Computed values

We ran DFT (r2SCAN) on the (010) surface of SnB4O7 in Pmn21 and found that its surface energy per unit area is 0.58 J m-2.

When LaRu₂Ge₂ in I4/mmm, no. 139 (wavelength: 633, thickness: 10) is calculated with r²SCAN+rVV10, from the optical spectrum, the intraband plasma frequency is 4.06 eV.

When LiBe4P3 in Cmcm (temperature: 300) is calculated with DFT (r2SCAN), the κ_ph ∥ c (300 K, BTE, r2SCAN) is 10.13 W/(m·K).

When BaPd₂O₄ in I4₁/a, no. 88 is calculated with DFT (r2SCAN), the ΔE_f is -1.29 eV/atom.

We ran DFT (r2SCAN) on rhombohedral Y2Fe17 in R-3m and found that its bulk modulus B is 136 GPa.

When Sc4GaS3 in I4/mmm is calculated with DFT (r2SCAN), the line resistivity at 8 nm linewidth and 300 K (square cross-section, r2SCAN with any spin-orbit coupling correction) is 50.4 uOhm cm, the Drude momentum relaxation time of electrons at room temperature in r2SCAN, with any spin-orbit coupling correction included is 18.1 fs, the phonon-limited resistivity at 77 K from the Ziman formula (r2SCAN, including any spin-orbit correction) is 2.33 uOhm cm, the Drude plasma energy at the r2SCAN level, with any correction for the spin-orbit interaction is 3.39 eV, the phonon-limited (1/ρ)(dρ/dT) at room temperature is 0.391 % per K and the maximum-to-minimum directional resistivity ratio from r2SCAN with any spin-orbit coupling correction is 1.03.

We ran hybrid DFT (HSE06) on KBaBAs2O8 in Cc and found that its calculated E_gap is 6.14 eV.

When Sc2FeC2 in C2/m is calculated with DFT (r2SCAN), the R(58.4 nm) from TDDFT is 5.8 %, the R(30.4 nm) from TDDFT is 4.93 %, the absorption length at 58.4 nm (TDDFT) is 15.1 nm and the absorption length at 30.4 nm (TDDFT) is 7.0 nm.

When Zn₃BeS₄ in I4̄2m, no. 121 is calculated with HSE06+D3, the calculated direct gap E_g^dir is 4.12 eV, the mass per unit volume is 3.91 g/cc and the ΔE vs. competing phases is 13 meV atom⁻¹.

When CaGdAlO₄ in Aem2, no. 39 is calculated with DFT (r2SCAN), the bulk modulus B is 166 GPa.

We ran HSE06+TS (on r²SCAN+D3's structures) on Sb2S3 in Pnma (scheme: MBD-FI, parts: chains) and found that its TS-corrected HSE06 chain–chain binding energy E_bind is 387 meV/Å.

When Cs₂S₂ in Immm, no. 71 is calculated with Boltzmann equation in r²SCAN, the r2SCAN BTE mode-averaged phonon linewidth normalized by frequency at room temperature is 12.32 %.

When Pr₂O₂Se in P3̄m1, no. 164 is calculated with DFT (r2SCAN), the atomic volume is 20.1 Å3/atom. When it is measured, the volume is 19.66 Å³/atom (diffraction).

When BaZnOTe in R3m, no. 160 (temperature: 300) is calculated with DFT (r2SCAN), the largest principal value of the r2SCAN BTE lattice thermal conductivity tensor at room temperature is 6.37 W/(m·K), the direction-averaged phonon thermal conductivity of the isotopically pure crystal at room temperature from the Boltzmann transport equation with r2SCAN is 5.26 W/(m·K), the four-phonon contribution to the total scattering rate of heat-carrying phonons at room temperature (BTE, r2SCAN) is 9.2 %, the phonon MFP at 50% of cumulative κ_L at room temperature from the Boltzmann transport equation with r2SCAN is 32.8 nm, the κ_L along a at room temperature (BTE, r2SCAN) is 6.37 W/(m·K) and the r2SCAN lattice thermal conductivity κ_L in the b direction at room temperature from the phonon Boltzmann equation is 6.37 W/(m·K).

We ran r²SCAN's bands fitted to HSE06's (with spin-orbit coupling) on Cu₂ZrSe₂S in C2/m, no. 12 (temperature: 600, bands: hse06, doping: 19) and found that its HSE06+SOC band gap of the bands used (negative for band overlap) is 1.15 eV.

We ran Meep, on r²SCAN on CaMn₃Al₉ in C2/m, no. 12 and found that its extinction ratio of the wire-grid polariser at a wavelength of 248 nm is 26.7 dB and its wire-grid transmission for the passed polarisation at 248 nm is 53 %.